[HSE06] potassium lanthanum zirconium oxide (KLaZr2O6) (No. 123): volumetric mass density = 5.410 g/cm^3, mean NN distance = 2.221 Å, unit-cell parameter a = 4.107 Å, unit-cell parameter c = 8.306 Å, average distance from the Zr site to its 6 nearest neighbors = 2.076 Å
[rev-vdW-DF2] NbSe2H (No. 160): atomic volume = 16.8 Å³/atom
[HSE06] lithium iron chloride (LiFeCl4) (No. 65): volumetric mass density = 2.497 g/cm^3, mean NN distance = 2.385 Å, unit-cell parameter a = 7.978 Å, unit cell dimension b = 9.531 Å, unit-cell parameter c = 3.579 Å, average distance from the Cl site to its 3 nearest neighbors = 2.530 Å
[GGA-PBEsol] Li2AgPO4 (No. 121): heat of formation = -2.01 eV/atom
[GGA-PBEsol] TlTeS (No. 1), biaxially strained by +2.25% in the (001) plane, cell otherwise fixed: strain energy = 3.618 meV/atom, average in-plane stress (tensile positive) = 0.840 GPa
[r²SCAN] ordered NbW0.5Mo1.5 (No. 35): λe-ph = 0.318, mean free path le of conduction electrons at room temperature = 12.47 nm
[SOGGA] lithium barium ruthenium oxide (LiBa2RuO6) (No. 225): wavenumber of the lowest-lying optical phonon at the Brillouin zone centre (negative if imaginary) = 113.3 cm-1
[GGA-PBEsol] PbGeSi4 (No. 156) (remark: without LO-TO splitting): top zone-centre optical mode = 459 cm-1
[r2SCAN+rVV10] 2H-MoTe2 (No. 194), [11-20], [0001] shear strain component = +2.4% (remark: without LO-TO splitting): top zone-centre optical mode = 293 cm-1; vs experiment: unstrained MoTe2 (P63/mmc): highest zone-centre phonon 290 cm⁻¹ (micro-Raman)
[SCAN] Cu2CdPbS2Se2 (Fmm2): DOS within ~0.2 eV of EF = 0.229 states/eV per atom
[rMS-RPBEl] zinc hafnium nitride (ZnHfN2) (No. 156): atomic volume = 12.2 Å³/atom
[OFR2] yttrium cobalt phosphide (YCo2P2) (No. 139), biaxially strained by -2.4% in the (100) plane, cell otherwise fixed: computed band gap Eg = 0.00 eV
[GGA-PBEsol] scandium indium nitride (Sc4In3N7) (No. 166): Debye temperature from elastic constants = 658.8 K
[GGA-PBEsol] vanadium platinum germanide (VPtGe) (No. 11), biaxially strained by +4.5% in the (100) plane, cell otherwise fixed: DOS within ~0.2 eV of EF = 0.620 states/eV per atom, average in-plane stress (tensile positive) = 15.66 GPa
[TASK] SrSnSSe (No. 25): electron effective mass m* = 0.33 m_e
[PET-OMat-S (machine-learned potential)] yttrium copper telluride (Y2Cu2Te) (No. 187): heat of formation = -0.71 eV/atom
[GGA-PBEsol] Be4ZrTi (Immm), -1% biaxial strain in the (001) plane: atomic volume = 12.1 Å³/atom
[HSE06] BaAl2Se2Te2 (No. 66), uniaxial [100] strain of -2%: computed lowest direct band-gap energy E_dir = 3.406 eV
[M05-2X] MgCdSSe (No. 156): computed lowest direct band-gap energy E_dir = 4.479 eV
[GGA-PBEsol] SrHg2Sn2 (I4/mmm): DOS within ~0.2 eV of EF = 0.285 states/eV per atom
[vdW-DF3-opt1] TaVSi2Sb2 (No. 99): atomic volume = 17.2 Å³/atom
[HSE06] Ta2NbHfN4 (Pmm2): DOS within ~0.2 eV of EF = 0.352 states/eV per atom
[r²SCAN] magnesium beryllium zinc sulfide (MgBe2ZnS4) (No. 111), (001) in-plane biaxial strain of +2%: atomic volume = 17.9 Å³/atom
[WC] SiO2 (No. 122): atomic volume = 13.9 Å³/atom; vs experiment: SiO2 (P3121): volume 12.62 Å³/atom (diffraction)
[GGA-PBEsol] C40 VSi2 (P6222), -2.4% uniaxial strain along [11-20]: wavenumber of the lowest-lying optical phonon at the Brillouin zone centre (negative if imaginary) = 156.6 cm-1
[r²SCAN] TiCu intermetallic (No. 51): atomic volume = 14.2 Å³/atom; vs experiment: TiCu (P4/mmm): volume 14.08 Å³/atom (diffraction)
[GGA-PBEsol] Fe2Co3Pd intermetallic (No. 99): compression modulus = 213 GPa
[PET-OMat-S (machine-learned potential)] MgYAuCu intermetallic (No. 216): Voigt–Reuss–Hill shear modulus = 9.86 GPa, isotropic Young's modulus in the Voigt–Reuss–Hill (VRH) scheme = 28.37 GPa, stiffness matrix element C11 = 94.62 GPa, stiffness matrix element C12 = 66.88 GPa, stiffness matrix element C44 = 7.83 GPa, νH = 0.438
[PET-MAD-S 1.6 (machine-learned potential)] strontium lanthanum silver fluoride (Sr2LaAgF8) (No. 139): stiffness matrix element C44 = 29.13 GPa, νH = 0.322, polycrystalline longitudinal sound velocity = 4.726 km s⁻¹, transverse wave speed cT in a polycrystalline solid = 2.422 km s⁻¹, Debye temperature from elastic constants = 320.6 K
[LDA] Ir3Sn2Pb (R32): atomic volume = 19.4 Å³/atom
[r²SCAN] Cd2Zn4Se4STe (No. 1): heat of formation = -0.78 eV/atom
[optB88-vdW] Mg2HgZn3S6 (P3m1) (remark: doubtful: it includes the strain energy of another functional's geometry): heat of formation = -1.04 eV/atom